1. WV5C3 in P3m1, in the Nb5WC3 lattice: HSE06 (remark: doubtful: this method may have relaxed the cell to another structure than the given one) electronic DOS in a window of about ±0.2 eV centered on the Fermi energy 0.364 states/eV per atom
2. Bi2LaSb in C2/m: HSE06 computed E_gap 0.00 eV
3. cubic tungsten(VI) oxide: HSE06 unit-cell parameter a 3.782 angstrom, density ρ 7.114 g/cm3, average nearest-neighbor distance 1.891 angstrom, shortest O–neighbor distance in the first coordination shell 1.891 angstrom, longest center-to-vertex distance in the O coordination polyhedron 1.891 angstrom; vs observed: a = 3.772 Å (powder); WO3 (P21/c): density = 7.1369 g/cm³ (specific gravity)
4. Zn3CaSeTeS2 in Pmm2: HSE06 wavenumber of the lowest-lying optical phonon at the Brillouin zone centre (negative if imaginary) 48.34 cm-1
5. AgPd3Zr2 in P4mm: r2SCAN unit-cell parameter a 3.478 angstrom, c lattice constant 8.710 angstrom, density ρ 9.605 g/cm3, average nearest-neighbor distance 2.812 angstrom, mean Zr–neighbor distance (10 nearest neighbors) 2.862 angstrom
6. ordered Ga0.625Al0.375N in P3m1: PET-OMAD-S (machine-learned potential) volume per atom 11.0 Å3/atom
7. Mo3Nb2Hf in Cmmm: PBEsol wavenumber of the lowest-lying optical phonon at the Brillouin zone centre (negative if imaginary) 114.5 cm-1
8. V4SiGe3 in R3: PET-OMAD-S (machine-learned potential) G_H 82.80 GPa, Young's modulus (Voigt–Reuss–Hill average) 213.2 GPa, ω_max(Γ) of the simulation cell 425.4 cm-1, VGe–VSi mixing energy (P213 endmembers as reference) 4.749 meV/atom, ν (Hill average) 0.287, polycrystalline longitudinal elastic wave velocity v_l 6.377 km s⁻¹